Simulation summary

According to r2SCAN, tetragonal CaCo2SiPb (space group No. 107) has an average DOS within approximately ±0.2 eV of the Fermi level of 0.363 states/eV per atom. According to optB88-vdW, monoclinic ZnGe (space group No. 8) has a computed energy band gap of 0.0 eV. At the LDA level, monoclinic Zn2P (space group No. 12) shows an average volume per atom of 15 Å3/atom. At the HSE06 level, hexagonal SbCu (space group No. 194) shows a computed energy band gap of 0.0 eV. According to LDA, orthorhombic Mo3Cu (space group No. 71) has an average volume per atom of 14 Å3/atom. At the PBEsol level, ScSbMn2O6 (space group R3) (remark: not the ground state) shows a formation energy per atom of -1.9 eV per atom. At the PBEsol level, Al5As2Sb3 (space group I-4m2) (remark: doubtful) shows an ε(0) of 13. At the N12 level, orthorhombic CsAgO2 (space group No. 47) shows a bulk elastic modulus of 40 GPa. According to r2SCAN+D3(BJ), NbS2IBr (space group P-1) has an average volume per atom of 27 Å3/atom. According to SG4, monoclinic HfSn5Se12 (space group No. 5) (remark: doubtful: it relaxed to a cell whose proportions differ from the given one's by over 8%) has a formation energy per atom of -0.4 eV per atom. According to PBEsol, rhombohedral K2TlPBr6 (space group No. 148) has a lowest optical-branch frequency at the BZ center (negative for an imaginary mode) of 38.52 cm-1. At the HSE06 level, BaPd2Sn (space group R-3m) shows an average volume per atom of 26 Å3/atom. According to PBEsol, cubic Ti3In (space group No. 223) has an EPC constant λ of 0.586 and an electron mean free path λ (300 K) of 2.185 nm. According to r2SCAN, cubic Ti4C3N (space group No. 221) has a computed energy band gap of 0.0 eV. According to LDA, tetragonal Li2BeSiSe4 (space group No. 82) (remark: doubtful) has an electron effective mass of 1.43 mₑ. According to evGW0@r2SCAN, SrTiSi2O7 (space group Cmcm) (-0.75% uniaxial strain along [001]) has a computed direct gap Eg,dir of 7.688 eV. At the WC level, monoclinic Cs2SrZn2S4 (space group No. 12) shows an average volume per atom of 27 Å3/atom. According to PBEsol, triclinic ZnAlGaSe2STe (space group No. 1) has an electron effective mass of 0.18 mₑ. At the r2SCAN level, Fr2AsOF5 (space group I4mm) shows a formation energy per atom of -2.5 eV per atom. According to LAK, monoclinic BaSrRuCdO6 (space group No. 8) has a net spin moment of 0.2 Bohr magnetons per atom. Experimentally, unstrained MoAs2 (C2) has a volume of 16.77 Å³/atom (diffraction). At the HSE06 level, monoclinic molybdenum diarsenide (MoAs2) (space group No. 12) (+0.8% (001) biaxial strain) shows an average volume per atom of 17 Å3/atom. At the PBEsol level, tetragonal Mg2ScAu (space group No. 99) shows a formation energy per atom of -0.4 eV per atom. At the PBE0 level, trigonal CaMg5Sb4 (space group No. 164) (keeping the CaMg5As4 lattice) shows a computed energy band gap of 1.4 eV. At the PET-OMat-S (machine-learned potential) level, Ta5Cr (space group P4/mmm) shows a formation energy per atom of 0.0 eV per atom. At the vdW-DF-C09 level, CdZnTe2 (space group P3m1) shows an energy relative to the R3m phase of 4.33 meV per atom. According to PBEsol, cubic inverse perovskite Sr3GeO (keeping the Sr3SnO lattice) (remark: doubtful) has a lowest optical-branch frequency at the BZ center (negative for an imaginary mode) of 53.30 cm-1. At the PBEsol level, K3Ta2BiO9 (space group P-3m1) (+2.25% biaxial strain in the (0001) plane) shows a lowest optical-branch frequency at the BZ center (negative for an imaginary mode) of 115.4 cm-1. At the r2SCAN+D3(BJ) level, Sb2SSeTe (space group P21/m) (remark: doubtful) shows a distance from Sb to its farthest first-shell neighbor of 3.153 Å. According to SCAN+rVV10, orthorhombic Ba2ScAlO5 (space group No. 74) has an electron effective mass of 0.61 mₑ. At the PET-MAD-S 1.6 (machine-learned potential) level, monoclinic TiZrSi2 (space group No. 12) shows an average volume per atom of 16 Å3/atom. According to MS-B86bl, trigonal AlGeO3 (space group No. 162) has a direction-averaged hole mass mh (harmonic mean) of 0.669 mₑ. At the r2SCAN level, rhombohedral Au8SeF6 (space group No. 148) (keeping the Au8SF6 lattice) shows an average DOS within approximately ±0.4 eV of the Fermi level of 0.155 states/eV per atom.